DFT results

[DFT (PBEsol)] HfPbGe2O8 in C2/m (remark: doubtful): average ε∞ = 5.521, directionally averaged lattice thermal conductivity κL at 300 K = 11.95 W/m-K, average lattice thermal conductivity of the isotopically pure crystal at 300 K = 12.03 W/m-K, long-wavelength index of refraction (isotropic average) = 2.350
[optB88-vdW] CoMg5 in P4/mmm, tetragonal: electronic DOS in a window of about ±0.2 eV centered on the Fermi energy = 0.512 states/eV per atom
[MACE-MPA-0 (machine-learned potential)] Hf4AgC2S in P-6m2: enthalpy of formation = -0.95 eV atom⁻¹
[DFT (PBEsol)] AlAs2Ga3N2 in Cmm2, orthorhombic: lowest q = 0 optical phonon frequency ν_opt (minus sign if imaginary) = 91.28 cm^-1
[DFT (r2SCAN)] Mo2TaVW4 in P-4m2, tetragonal: resistivity ρ at 300 K = 4.8 uOhm cm
[optB86b-vdW] B2 AlFe (remark: doubtful: the cell isn't fully relaxed): net spin moment = 0.33 μB per atom
[HISS+SOC] GeIr2Zn in P4/mmm, tetragonal: electronic DOS in a window of about ±0.2 eV centered on the Fermi energy = 0.171 states/eV per atom
[PET-MAD-S 1.6 (machine-learned potential)] SrCaAu2Zn in Imm2, +2% uniaxial strain along [001]: lowest q = 0 optical phonon frequency ν_opt (minus sign if imaginary) = 55.60 cm^-1
[DFT (r2SCAN)] AuCNb2 in R-3m, rhombohedral: electronic DOS in a window of about ±0.2 eV centered on the Fermi energy = 0.500 states/eV per atom, mean magnitude of the group velocity on the Fermi surface = 4.877 10⁵ m/s, direction-averaged Drude plasma frequency = 4.919 eV, free-carrier plasma energy in the ab plane = 5.258 eV, Drude plasma energy ħω_p along the c axis = 4.159 eV, ρ0λ averaged over transport directions = 11.18 10⁻¹⁶ Ω m²
[DFT (PBEsol)] BaPdF6 in Fm-3m: isotropic shear modulus μ (Hill approximation) = 15.02 GPa, Hill Young's modulus EH = 40.59 GPa, C11 = 114.0 GPa, C12 = 11.14 GPa, C44 = 4.34 GPa
[HISS] HfSc3Ga4Sb4 in I4mm, on the lattice of HfTi3Ga4Sb4: electronic DOS in a window of about ±0.4 eV centered on the Fermi energy = 0.380 states/eV per atom
[DFT (PBEsol)] InKO6Si2 in C2/c, monoclinic: average ε∞ = 3.151, long-wavelength index of refraction (isotropic average) = 1.775
[r2SCAN+rVV10] W3Se2Te4 in P-6m2, -1.6% uniaxial strain along [0001] (remark: without LO-TO splitting): highest phonon wavenumber at q = 0 (without LO–TO splitting) = 293 cm^-1
[DFT (PBEsol)] ScZn2Sb in I4/mmm: ρλ perpendicular to the c-axis = 11.01 10⁻¹⁶ Ω m², ρ0λ along c = 7.790 10⁻¹⁶ Ω m²
[DFT (PBEsol)] beta-BMo, ε_biax = +0.8% in the (001) plane: atomic volume = 10.3 Å3/atom [experimental value: unstrained BMo (I41/amd): volume = 10.23 Å³/atom (diffraction)]
[DFT (r2SCAN)] CaS2Sn in P21/m, monoclinic, cell parameters taken from SrSnS2: theoretical energy band gap = 0.96 eV
[DFT (r2SCAN)] SiW2 in P-3m1, trigonal: enthalpy of formation = 0.23 eV atom⁻¹
[PBEsol+D3(BJ)] Al3As2InN2 in P3m1, trigonal, sheared by +3.6% between the [1-100] and [11-20] axes: electronic DOS in a window of about ±0.2 eV centered on the Fermi energy = 0.076 states/eV per atom
[DFT (PBEsol)] Pb4CaTe5 in I4/mmm: hole effective mass (harmonic mean over directions) = 0.145 m₀, isotropic shear modulus μ (Hill approximation) = 25.75 GPa, Hill Young's modulus EH = 64.63 GPa, C11 = 78.13 GPa, C12 = 47.34 GPa
[DFT (PBEsol)] chalcopyrite BCuS2, (100)-plane biaxial strain: +2.25%, cell clamped out of plane: theoretical energy band gap = 1.74 eV [experimental value: BCuS2 (I-42d): optical gap = 3.61 eV (at an unstated temperature, by diffuse reflectance, on a powder)]
[PET-OMat-S (machine-learned potential)] GaAl2P2Sb in I-4m2, +3% biaxial strain in the (001) plane: atomic volume = 24.4 Å3/atom
[PET-OMat-S (machine-learned potential)] RuZnZr2 in P4/mmm, tetragonal: lowest q = 0 optical phonon frequency ν_opt (minus sign if imaginary) = 112.1 cm^-1
[r2SCAN+D4] La4MgZn in P4/mmm, tetragonal: atomic volume = 30.9 Å3/atom
[DFT (r2SCAN)] ThNCl in R-3m: crystal density = 6.793 g/cm3, mean nearest-neighbour (NN) spacing = 2.564 Å, mean Cl–neighbor distance (10 nearest neighbors) = 3.481 Å